Computed values

Zr4N4TeSe (C2/m) | r²SCAN | volume: 16 Å3/atom
HgTlCl (P4/nmm) | GGA-PBEsol | volume: 28 Å3/atom
In2Ga2TeSe2S (Pm) | r²SCAN+D3(BJ) | volume: 28 Å3/atom
SrPd2InSi (P4/nmm) | r²SCAN | volume: 21 Å3/atom
copper zinc germanium selenide (Fmm2) | r²SCAN | volume: 22 Å3/atom [lab value: Cu2ZnGeSe4 (I-42m): volume 21.73 Å³/atom (diffraction)]
D019 Ti3In | GGA-PBEsol | volume: 17 Å3/atom
Au8Sn (I4/mmm) | HSE12s | volume: 18 Å3/atom
YScCu (I4mm) | r²SCAN | volume: 23 Å3/atom